DFT results

| crystal | space group | case | measured | theory | remark | result |
|---|---|---|---|---|---|---|
| SnCd2K2Te4 | C2/m | - | - | PET-MAD-S 1.6 (machine-learned potential) | - | lowest optical phonon at the zone centre (negative if imaginary) 30.92 cm⁻¹ |
| Na3TaS4 | I-42m | - | - | r²SCAN+D3(BJ)-ATM | - | formation energy -1.36 eV per atom |
| PdTa2 | P4/nmm | +2.25% shear strain between [001] and [100] | - | PBEsol+DMFT | - | largest lasting moment of a d shell in the paramagnet 0.009 μB; largest instantaneous moment of a d shell 0.805 μB; mass enhancement of the quasiparticles 1.005 |
| CaCdSn2O6 | Imm2 | on the lattice of CaMgSn2O6 | - | r²SCAN+D3(BJ) | - | static dielectric constant 27.3 |
| NaIO3 | R3m | - | NaIO3 (orthorhombic, Pnma): refractive index 1.74 (at 589 nm, greatest principal value) | G0W0+BSE | - | refractive index at 589 nm with excitons 1.934 |
| Ru9W2Mo | P-3m1 | - | - | r²SCAN | - | volume 14.1 Å³ per atom |
| Co2YCaGe2 | P-3m1 | - | - | GGA-PBEsol | - | density of states within about 0.2 eV of the Fermi level 0.817 states/eV per atom; shear modulus (Hill average) 34.11 GPa; Young's modulus (Hill average) 90.35 GPa; elastic constant C11 161.3 GPa; elastic constant C12 88.47 GPa; elastic constant C13 70.31 GPa |
| NaCuHgSnS4 | I-4 | on the lattice of AgCuHgSnS4 | - | GGA-PBEsol | - | lowest optical phonon at the zone centre (negative if imaginary) 30.84 cm⁻¹ |
| In2Te5 | I4/m | -3% biaxial strain in the (001) plane | - | GGA-PBEsol | without LO-TO splitting | highest zone-center phonon 189 cm⁻¹ |
| Al2ZnSe4 | P-42m | +0.75% uniaxial strain along [110] | - | SevenNet-l3i5 (machine-learned potential) | - | energy relative to the unstrained cell 0.303 meV/atom; uniaxial stress, positive in tension 0.525 GPa |
| CoVZr | Imma | - | - | r²SCAN | - | mean distance from Zr to its 15 nearest neighbours 2.966 Å |
| MnV2 | I4/mmm | - | - | LDA | - | volume 11.6 Å³ per atom |
| V2Nb | Fd-3m | - | - | HSE | - | density of states within about 0.2 eV of the Fermi level 1.250 states/eV per atom; elastic constant C11 204.4 GPa; elastic constant C12 214.8 GPa; elastic constant C44 9.84 GPa |
| Zr2MoPd | P4/mmm | on the lattice of Ti2MoPd | - | rev-vdW-DF2 | - | theoretical band gap 0.00 eV |
| Sn2AuNi2 | P3m1 | at 3 GPa | - | GGA-PBEsol | - | lowest optical phonon at the zone centre (negative if imaginary) 70.82 cm⁻¹ |
| InCuSTe | I212121 | - | - | r²SCAN | without LO-TO splitting | highest zone-center phonon 274 cm⁻¹ |
| Hf2N2Te | Immm | - | - | GGA-PBEsol | - | shear modulus (Hill average) 55.92 GPa; Young's modulus (Hill average) 146.1 GPa; Poisson's ratio (Hill average) 0.306; longitudinal speed of sound in a polycrystal 4.685 km/s; transverse speed of sound in a polycrystal 2.477 km/s; elastic Debye temperature 310.7 K |
| MoTiSi4 | F222 | - | - | GGA-PBEsol | - | theoretical band gap 0.00 eV |
| Ga3AgAs2Se2 | P-4m2 | - | - | r²SCAN | - | electron effective mass 0.06 electron masses |
| GeBi4Te7 | P-3m1 | -3% biaxial strain in the (0001) plane, other dimensions held | - | r²SCAN+rVV10 | without LO-TO splitting | highest zone-center phonon 165 cm⁻¹ |
| MgSrTe2 | R-3m | - | - | MACE-MPA-0 (machine-learned potential) | - | bulk modulus 39 GPa |
| TiBaS3 | C2/m | - | TiBaS3 (P63/mmc): volume 22.92 Å³/atom (diffraction) | PET-OMAD-S (machine-learned potential) | - | volume 22.0 Å³ per atom |
| ZnCdMgO3 | P-3m1 | - | - | LDA | - | theoretical smallest direct gap 1.087 eV |
| MoMnIrSi | Imm2 | - | - | AM05 | doubtful | theoretical band gap 0.00 eV |